Calculated properties

According to r2SCAN+rVV10, LiZnVS₄ in I-4 has a density ρ of 2.76 g/cm^3, an E_hull (compound itself excluded from the hull) of 121 meV atom⁻¹ and a cohesive energy E_c of 3.88 eV/atom.
According to r2SCAN+rVV10, Li₅Hg₃ in P6₃/mcm has a formation energy of -0.3 eV/atom.
According to PBE linear response, rhombohedral chromium(III) selenide (transition: Curie) has a Curie-Weiss temperature from linear response of -37 K. Measurements on it find a Curie-Weiss temperature of -158.6 K (from the magnetic susceptibility, on a polycrystal).
At the r²SCAN level, CaPtH₂ in P4/mmm shows a density ρ of 8.21 g/cm^3 and a density of states at the Fermi level of 0.23 per eV per atom.
According to at 0 K, r2SCAN, RBBF in R32 has a largest clamped electro-optic coefficient of 0.48 pm/V, a maximum clamped n³r/ε (ε along the applied field) of 0.33 pm/V and a constant-strain EO figure of merit n³r in the most favorable direction of 1.6 pm/V.
At the r²SCAN level, ScNb₃S₅ in P1 shows a net magnetic moment μ of 0.0 Bohr magnetons per atom.
According to r2SCAN+rVV10, MoTcTe₂ in Pm has a transport spin polarization (negative if minority spins dominate) of 0.0 %, an rms Fermi velocity of 2.34 10⁵ m/s, a min. plasma freq. over all directions of 0.27 eV, a ρ_0λ of 57.9 10⁻¹⁶ Ω m², a minimum ρλ over the transport axes of 23.2 10⁻¹⁶ Ω m² and a ρλ along the worst axis of 715.7 10⁻¹⁶ Ω m².
At the r²SCAN level, CaMgAg₅ in I-4m2 shows a net magnetic moment μ of 0.0 Bohr magnetons per atom.
According to r2SCAN+rVV10, NbTe₂Se in P2₁/m has a formation energy of -0.5 eV/atom.
At the at 0 K, r2SCAN level, K₄Ge₂SiTe₆ in P1 shows a largest clamped electro-optic coefficient of 16.97 pm/V, a constant-strain EO figure of merit n³r in the most favorable direction of 303.7 pm/V and a maximum clamped n³r/ε (ε along the applied field) of 16.24 pm/V.
At the RPBE level, YGeI in P-3m1 (compare: mixture) shows a RPBE equilibrium volume of 36.15 Å³ per atom and a ΔE_f (RPBE) of -0.962 eV/atom.
According to r²SCAN, AlPaO₄ in I4₁/amd has a calculated E_g of 3.2 eV.
At the r²SCAN level, Ca₃GeO in P-62c shows a density ρ of 3.29 g/cm^3, an E_hull (compound itself excluded from the hull) of 22 meV atom⁻¹ and a cohesive energy E_c of 4.31 eV/atom.
At the r2SCAN+rVV10 level, actinium bromide in P6₃/m shows a formation energy of -2.4 eV/atom.
At the r²SCAN level, GeSbAs in Pnma (gap: own, wavelength: 589, thickness: 500) shows a refractive-index anisotropy at 589 nm of 1.035.
At the r²SCAN level, Ac₂GeBr in R-3m shows a lowest principal value of ρ_e-ph at 300 K from the r2SCAN functional of 43.41 uOhm cm, a resistivity anisotropy ρ_max/ρ_min (r2SCAN) of 1.09, a Ziman resistivity ρ_e-ph at T = 77 K (r²SCAN) of 9.63 uOhm cm, a phonon-limited temperature coefficient of resistivity α (r2SCAN, 300 K) of 0.34 % per K, a r2SCAN Drude scattering time τ at 300 K of 8.6 fs and an intraband plasma energy at the r2SCAN level of 3.57 eV.
According to r²SCAN, the neutral nitrogen vacancy (V_N) in ScTiN₂ in R-3m has a formation energy of a vacancy of the most electronegative species of 3.82 eV and a ΔM_tot per vacancy of 0.00 Bohr magnetons.
At the r2SCAN+rVV10 level, β-CsBiS₂ in P2₁/c shows a formation energy of -0.9 eV/atom.
According to G0W0 with spin-orbit coupling, AcBiSb2O8 in C2 has a calculated E_g of 4.5 eV.
At the r²SCAN level, AlTh₂TaO₈ in P2 shows a mean atomic volume of 13 Å³ per atom.
At the the Bethe-Salpeter equation (on r2SCAN's bands) level, Cs₂Zr₂O₅ in C2/m (gap: G0W0) shows a BSE binding energy of the lowest singlet exciton of 1.180 eV, an offset above S_1 of the lowest singlet exciton that is not optically dark of 0.000 meV and a singlet–triplet exchange splitting of the lowest exciton of 60.4 meV.
At the HSE level, metaarsenous acid in Pna2₁ shows a calculated E_g^dir of 5.22 eV.
According to r2SCAN+rVV10, Y₄CdBr₁₂ in C2/m has a density ρ of 3.85 g/cm^3, an E_hull (compound itself excluded from the hull) of 67 meV atom⁻¹ and a cohesive energy E_c of 4.09 eV/atom.
At the G0W0 with spin-orbit coupling level, KF₂ in I4/mmm shows a calculated E_g of 4.4 eV.
According to r²SCAN, K₂Cu₂ThS₄ in C2/m has a calculated E_g of 1.3 eV. In experiments on it, the optical gap is 2.17 eV (at an unstated temperature, by optical spectroscopy).
According to r²SCAN, Li₃NbPd₂ in P4/mmm has a mean atomic volume of 16 Å³ per atom.
According to GGA-PBEsol, Ba₂BiSb₂ in Immm has a phonon-limited (1/ρ)(dρ/dT) at T = 300 K of 0.34 % per K.
According to r²SCAN, NaAlSi₂S₆ in Cc has a formation energy of -1.0 eV/atom.
According to r²SCAN, Nb₂Pt₃InSn₂ in Imm2 has a net magnetic moment μ of 0.0 Bohr magnetons per atom.
According to r²SCAN, calcium oxide has a density ρ of 3.38 g/cm^3, an E_hull (compound itself excluded from the hull) of -965 meV atom⁻¹ and a cohesive energy E_c of 5.68 eV/atom. In experiments on CaO (Fm-3m), the density is 3.34 g/cm³ (cubic, 298 K) and the cohesive energy is 5.47 eV per atom (with the zero-point motion left in, extrapolated to 0 K, from enthalpies of formation and atomisation).
According to r2SCAN+rVV10, SbTe₂ in P-3m1 has a maximum plasma frequency over all directions of 5.12 eV and a mean plasma frequency ω_p,∥ parallel to the layers of 4.99 eV.
According to r2SCAN+rVV10, MgAl2Se4 in Fd-3m has a calculated E_g^dir of 2.23 eV.